Computed values

formula, symmetry, case, lab value, method, result
I1 Re2 Y2, "R-3m, rhombohedral", -, -, r²SCAN+rVV10, magnetization M 0.00 Bohr magnetons per atom
A15 Nb3Sn, -, -, volume 18.64 Å³/atom (diffraction), PBEsol, cell volume per atom 18.2 Å^3/atom
H1 Mo1 O4 Rb1, "P1, triclinic", -, -, r2SCAN, cell volume per atom 14.9 Å^3/atom
NaAgS, P4/nmm, "gap: G0W0, wavelength: 589, thickness: 500", -, r2SCAN, theoretical Kane energy at the minimum direct band gap 2.50 eV
Ba1 In2 Pt1, "Cmcm, orthorhombic", -, -, r2SCAN, volumetric mass density 8.61 g/cm3; energy relative to the most stable decomposition products -40 meV atom⁻¹; E_coh per atom 3.91 eV atom⁻¹; DOS(E_F) 0.41 per eV per atom
LaRu2Si2, I4/mmm, -, -, r2SCAN, volumetric mass density 7.39 g/cm3; energy relative to the most stable decomposition products -106 meV atom⁻¹; DOS(E_F) 0.37 per eV per atom
I4 Sb1 Tl1, "P2_1, monoclinic", -, -, r2SCAN, electron effective mass m* 0.73 m_e
Rb2P3, Fmmm, -, -, HSE06 with spin-orbit coupling, theoretical band-gap energy 1.35 eV
H2 O8 S2 Zn1, "P2_1/c, monoclinic", -, -, r2SCAN, maximum zone-center phonon frequency without the nonanalytic correction 3257 cm⁻¹; wavenumber of the most intense Raman band in the 700–1400 cm⁻¹ region 1068 cm⁻¹; dS/dΩ of the strongest Raman line within 700–1400 cm⁻¹ 71.9 10⁻⁹ per cm and steradian; differential Raman cross-section per unit volume summed over all non-LO lines between 700 and 1400 cm⁻¹ 143.0 10⁻⁹ per cm and steradian; fraction of the full spectrum's integrated Raman intensity due to the strongest line from 700 to 1400 cm⁻¹ 24 %
Cu3Au-type HfRh3, -, -, -, r2SCAN, E_f -0.78 eV atom⁻¹
Br5 Ca1 Cl1 Ga2, "P1, triclinic", -, -, r²SCAN+rVV10, cell volume per atom 31.4 Å^3/atom
Al1 Pt1 Zn1, "F-43m, cubic", -, -, r2SCAN, planar-surface α_s 20 %; localized surface plasmon resonance quality factor −ε_1/ε_2 at 633 nm 2.51; reflectance (633 nm) 86 %; visible light transmittance of a film 10 nm thick 38 %
Na4Ba2O, P-3m1, -, -, r²SCAN+rVV10, volumetric mass density 2.52 g/cm3; E_coh per atom 2.43 eV atom⁻¹; DOS(E_F) 0.625 per eV per atom
Ca2Y7As6, P-3m1, -, -, r2SCAN, theoretical band-gap energy 0.00 eV
Cs2 O4 U1, "I4/mmm, tetragonal", -, -, r²SCAN+rVV10, cell volume per atom 20.2 Å^3/atom
Au2InGaS4, P2/m, -, -, r2SCAN, volumetric mass density 6.64 g/cm3; energy relative to the most stable decomposition products 44 meV atom⁻¹
RbNaAl2Se4, I422, -, -, r²SCAN+rVV10, frequency of the lowest-lying optical mode -38 cm⁻¹; highest Γ-point phonon frequency including LO–TO splitting 410 cm⁻¹
Li2NiSi, R-3m, -, -, r2SCAN, energy relative to the most stable decomposition products -1 meV atom⁻¹; DOS(E_F) 0.37 per eV per atom
Mg2Pd5CdPb2, I4/m, -, -, r2SCAN, cell volume per atom 17.6 Å^3/atom
C4 O5 Zr1, "Pm, monoclinic", -, -, r²SCAN+rVV10, volumetric mass density 2.49 g/cm3; E_coh per atom 6.49 eV atom⁻¹
Rb2 S2, "P-62m, hexagonal", -, Rb2 S2 (R-3m): volume 39.38 Å³/atom (diffraction), r²SCAN+rVV10, cell volume per atom 33.8 Å^3/atom
Al1 C1 Sc1, "Cmcm, orthorhombic", -, -, "phonons alone in PBEsol, at 300 K", electron MFP at 300 K 23.8 nm
Au2 Lu1, "I4/mmm, tetragonal", -, -, PBEsol, ρ(300 K) for 8 nm × 8 nm wire 22.9 μΩ cm
AuOBr, P21/c, -, -, HSE06, theoretical band-gap energy 1.07 eV